Calculated properties

According to PBEsol, B2 CoGa (Pm-3m) (at 6 GPa) has a DOS within ~0.2 eV of EF of 0.677 states/eV per atom, an average vF of 2.740 10⁵ m/s, a polycrystalline shear modulus in the Voigt-Reuss-Hill approximation of 84.04 GPa, a Young's modulus (Voigt–Reuss–Hill average) of 224.8 GPa, a second-order elastic constant C11 of 283.0 GPa and a second-order elastic constant C12 of 203.5 GPa.
According to PBEsol, Al2Cu2ZrY (P-6m2, No. 187) has a DOS within ~0.2 eV of EF of 0.824 states/eV per atom, a polycrystalline shear modulus in the Voigt-Reuss-Hill approximation of 55.61 GPa, a Young's modulus (Voigt–Reuss–Hill average) of 140.3 GPa, a second-order elastic constant C11 of 190.1 GPa, a second-order elastic constant C12 of 63.81 GPa and a second-order elastic constant C13 of 68.23 GPa.
At the HISS level, Ag2Sb (C2/c, No. 15) shows a DOS within ~0.2 eV of EF of 0.360 states/eV per atom.
According to HSE06, NiIrW2 (Pmm2, No. 25) (-3% axial strain in the [100] direction) has a DOS within ~0.2 eV of EF of 0.467 states/eV per atom, an average vF of 5.501 10⁵ m/s, a strain energy Es of 22.31 meV atom⁻¹ and a stress along the uniaxial loading direction (positive for tension) of -18.29 GPa.
According to PBEsol, ordered VGe0.75Sn0.25 (R3m, No. 160) has a DOS within ~0.2 eV of EF of 0.925 states/eV per atom.
At the r²SCAN level, CaIrSn (P4/nmm) (at 4.5 GPa) shows a DOS within ~0.2 eV of EF of 0.437 states/eV per atom.
At the PBEsol level, CdCuAgSc (F-43m, No. 216) (constrained to the ScAgCuIn lattice) shows a DOS within ~0.2 eV of EF of 0.622 states/eV per atom and an average vF of 5.112 10⁵ m/s.
According to HSE06, GaMoAs (P4/nmm, No. 129) has a DOS within ~0.2 eV of EF of 0.060 states/eV per atom.
According to r²SCAN, Al4Ir5Ge (P4/mmm, No. 123) (remark: doubtful) has a DOS within ~0.2 eV of EF of 0.299 states/eV per atom.
According to PBEsol, HfRuCoZn (F-43m) has a DOS within ~0.2 eV of EF of 1.008 states/eV per atom, an average vF of 2.769 10⁵ m/s, a polycrystalline shear modulus in the Voigt-Reuss-Hill approximation of 70.07 GPa, a Young's modulus (Voigt–Reuss–Hill average) of 187.6 GPa, a second-order elastic constant C11 of 262.0 GPa and a second-order elastic constant C12 of 159.0 GPa.
At the PBEsol level, ZnCa (Cmcm, No. 63) shows a DOS within ~0.2 eV of EF of 0.811 states/eV per atom and an average vF of 4.470 10⁵ m/s.
At the r²SCAN level, RuTaN2 (Pmma, No. 51) shows a DOS within ~0.2 eV of EF of 0.526 states/eV per atom.
According to r²SCAN, ordered In0.6Ga0.4Sb (R3m, No. 160) has a DOS within ~0.2 eV of EF of 0.027 states/eV per atom.
At the PBEsol level, RuTi3 (P4/mmm, No. 123) shows a DOS within ~0.2 eV of EF of 1.256 states/eV per atom, an average vF of 2.888 10⁵ m/s, a free-carrier plasma energy averaged over all directions of 4.692 eV, an intraband plasma energy for polarisation parallel to the basal plane of 5.002 eV, a Drude plasma frequency for light polarized along c of 4.001 eV and a direction-averaged ρλ of 7.943 10⁻¹⁶ Ω m².
According to PBEsol, Si4C3Ge (P-43m, No. 215) (+1% equibiaxial strain in (001)) has a DOS within ~0.2 eV of EF of 0.135 states/eV per atom, a strain energy Es of 2.156 meV atom⁻¹ and a ⟨σ∥⟩ (tension positive) of 2.859 GPa.
At the HSE06 level, IrTi4 (I4/m, No. 87) shows a DOS within ~0.2 eV of EF of 0.835 states/eV per atom, a polycrystalline shear modulus in the Voigt-Reuss-Hill approximation of 80.33 GPa, a Young's modulus (Voigt–Reuss–Hill average) of 205.8 GPa, a second-order elastic constant C11 of 253.3 GPa, a second-order elastic constant C12 of 108.0 GPa and a second-order elastic constant C13 of 104.5 GPa.
At the HSE06 level, AlRuNb4C2 (P-6m2, No. 187) shows a DOS within ~0.2 eV of EF of 0.362 states/eV per atom.
At the PBEsol level, Ga2CoNb (P4/mmm, No. 123) (-2% axial strain in the [100] direction) shows a DOS within ~0.2 eV of EF of 0.527 states/eV per atom, an average vF of 3.867 10⁵ m/s, a spin polarisation near the Fermi level of 17.38 %, a maximum spin magnetic moment on a single atom of 0.320 Bohr magnetons, a strain energy Es of 3.044 meV atom⁻¹ and a stress along the uniaxial loading direction (positive for tension) of -3.534 GPa.
According to LDA, GaGe2SbSe5 (P3m1) has a DOS within ~0.2 eV of EF of 0.288 states/eV per atom.
At the PBEsol level, Hf2ZrN2 (R-3m) shows a DOS within ~0.2 eV of EF of 0.399 states/eV per atom, a polycrystalline shear modulus in the Voigt-Reuss-Hill approximation of 132.7 GPa, a Young's modulus (Voigt–Reuss–Hill average) of 330.0 GPa, a second-order elastic constant C11 of 408.5 GPa, a second-order elastic constant C12 of 94.41 GPa and a second-order elastic constant C13 of 133.6 GPa.
At the WC level, Na2Fe2OSe2 (I4/mmm) shows a DOS within ~0.2 eV of EF of 0.469 states/eV per atom, a spin polarisation near the Fermi level of -80.19 % and a maximum spin magnetic moment on a single atom of 3.479 Bohr magnetons. In the lab, it shows an ordered moment of 3 μB (powder, for Fe, 57Fe Mössbauer hyperfine field extrapolated to 0 K).
According to PBEsol, ordered In0.5Ga0.5BP2 (Amm2, No. 38) has a DOS within ~0.2 eV of EF of 0.019 states/eV per atom, a polycrystalline shear modulus in the Voigt-Reuss-Hill approximation of 65.50 GPa, a Young's modulus (Voigt–Reuss–Hill average) of 163.2 GPa, a polycrystalline Poisson's ratio ν (Hill average) of 0.246, a Vickers hardness HV from an empirical formula of 9.891 GPa and a polycrystalline longitudinal sound velocity of 6.854 km s⁻¹.
According to optB88-vdW, CuBa2O2F2 (I4/mmm, No. 139) (+5.4% shear deformation between [110] and [001]) has a DOS within ~0.2 eV of EF of 0.107 states/eV per atom.
At the PBEsol level, NbZr6 (R-3, No. 148) shows a DOS within ~0.2 eV of EF of 1.358 states/eV per atom, a polycrystalline shear modulus in the Voigt-Reuss-Hill approximation of 13.77 GPa, a Young's modulus (Voigt–Reuss–Hill average) of 39.48 GPa, a second-order elastic constant C11 of 132.3 GPa, a second-order elastic constant C12 of 93.95 GPa and a second-order elastic constant C13 of 73.50 GPa.